SrAl2TiO6 (P4/mmm) by MACE-MPA-0 (machine-learned potential) → enthalpy of formation -2.75 eV/atom
TaVWN3 (Amm2), pressurized to 1.5 GPa by DFT-PBEsol → volume 9.7 Å³/atom
lithium chloride (Fm-3m), pressurized to 3 GPa by GW (G0W0 from LDA) → calculated minimum direct band gap 9.579 eV; vs observed: LiCl (Fm-3m) at ambient pressure: band gap 9.4 eV
CsPbBrCl2 (P4/mmm) by DFT-PBEsol → bulk modulus K 24 GPa
Si2GeN4 (P1), +1% [010] uniaxial strain, lateral dimensions fixed by GFN1-xTB (tight binding) → E(ε) − E(0) 0.906 meV atom⁻¹, longitudinal stress in uniaxial tension (+) or compression (−) 2.572 GPa
Mo2CoNi (Pmmm) by DFT-PBEsol → ρ_calc 10.19 g/cm³, average distance from each atom to its closest neighbor 2.587 Å, a-axis length 2.617 Å, length of lattice vector b 3.694 Å, c-axis length 5.216 Å, average of the 12 shortest interatomic distances from the Mo site 2.613 Å
Na2MgSn (P63/mmc) by DFT-PBE → enthalpy of formation -0.21 eV/atom
cubic perovskite strontium titanate, (111)-plane biaxial strain: -4.5%, cell clamped out of plane by DFT-r2SCAN → average distance from each atom to its closest neighbor 2.044 Å, d_min(Sr–first shell) 2.638 Å, longest center-to-vertex distance in the Sr coordination polyhedron 2.722 Å
Ge2Ga2O5 (P-3m1) by rev-vdW-DF2 → volume 11.9 Å³/atom
hafnium ditelluride (P-3m1) by PBE+D3(BJ) → ρ_calc 8.403 g/cm³, average distance from each atom to its closest neighbor 2.870 Å, a-axis length 3.883 Å, c-axis length 6.564 Å, average of the 3 shortest interatomic distances from the Te site 2.870 Å; vs observed: a = 3.949, c = 6.651 Å (octahedral, metal-rich sample)
CdZnO2 (P3m1) by SCAN → calculated minimum direct band gap 0.327 eV
MgCdZnO3 (Cm), pressurized to 4 GPa by DFT (LDA) → me* 0.17 m₀